Q: What does PBEsol give for MoAl5 [R-3c]?
A: The average volume per atom is 15 Å^3/atom.
In experiments on it, the volume is 15.47 Å³/atom (diffraction).

Q: What does MACE-MPA-0 (machine-learned potential) give for CsIn2P [I41/amd]?
A: The average volume per atom is 52 Å^3/atom.

Q: What does MACE-MPA-0 (machine-learned potential) give for Be₂Zn₂STe₃ [#25] (at 0.5 GPa)?
A: The average volume per atom is 24 Å^3/atom.

Task: estimate the PBEsol result for La4AgAuGe4 [Cm].
Answer: average volume per atom 24 Å^3/atom

Task: estimate the PBEsol result for Al₅NAs₂Sb₂ [#8].
Answer: average volume per atom 23 Å^3/atom

Task: estimate the SevenNet-l3i5 (machine-learned potential) result for PdIn₆ [#123].
Answer: average volume per atom 25 Å^3/atom

Q: What does PBEsol give for Ni3Ir2Co5 [P3m1]?
A: The average volume per atom is 11 Å^3/atom.

Task: estimate the PBEsol result for W₄CoGaS₈ [#216].
Answer: average volume per atom 17 Å^3/atom

Task: estimate the PET-MAD-S 1.6 (machine-learned potential) result for GaAlP2 [R3m].
Answer: average volume per atom 20 Å^3/atom

Task: estimate the PBEsol result for Fe4CoPd3 [P4/mmm].
Answer: average volume per atom 13 Å^3/atom

Task: estimate the r2SCAN result for WS₃ (tungsten trisulfide) [#221] (+1% uniaxial strain along [111]) (remark: doubtful: the k-mesh, or the interpolation on it, may be too coarse).
Answer: average volume per atom 25 Å^3/atom

Task: estimate the PBEsol result for PdAgCuS4 [Imma] (at 6 GPa).
Answer: average volume per atom 17 Å^3/atom

Q: What does rev-vdW-DF2 give for MoReS₄ [#164] (at 1.5 GPa)?
A: The average volume per atom is 17 Å^3/atom.

Q: What does SevenNet-l3i5 (machine-learned potential) give for CuHg₂GaS₄ [#5]?
A: The average volume per atom is 23 Å^3/atom.

Q: What does PBEsol give for CoPt₂Ni₃Si₆ [#99]?
A: The average volume per atom is 12 Å^3/atom.

Q: What does optPBE-vdW give for PNO₂F₆ [#12] (at 1 GPa)?
A: The average volume per atom is 12 Å^3/atom.

Q: What does r2SCAN give for Ta₂Si₂CGe₃ [#35]?
A: The average volume per atom is 17 Å^3/atom.

Q: What does HSE06+D3(BJ) give for AgF₂ (silver(II) fluoride) [#64] (+0.5% biaxial strain in the (010) plane)?
A: The average volume per atom is 15 Å^3/atom.
In experiments on unstrained AgF2 (Pbca), the volume is 13.59 Å³/atom (diffraction).

Q: What does rev-vdW-DF2 give for MgMnCl₄ [#10]?
A: The average volume per atom is 22 Å^3/atom.

Task: estimate the PBEsol result for CsPbSb [P63mc].
Answer: average volume per atom 42 Å^3/atom

Q: What does PBEsol give for Sc₂TeSe [#160] (R3m order with 40% unlike pairs)?
A: The average volume per atom is 22 Å^3/atom.

Q: What does TM give for Ga2AlN2P [P3m1] (remark: doubtful: the cell isn't fully relaxed)?
A: The average volume per atom is 14 Å^3/atom.

Q: What does r2SCAN give for Nb3WAl2B2 [P3m1]?
A: The average volume per atom is 15 Å^3/atom.

Task: estimate the r2SCAN-L result for Fe6GaSi [P-6m2].
Answer: average volume per atom 12 Å^3/atom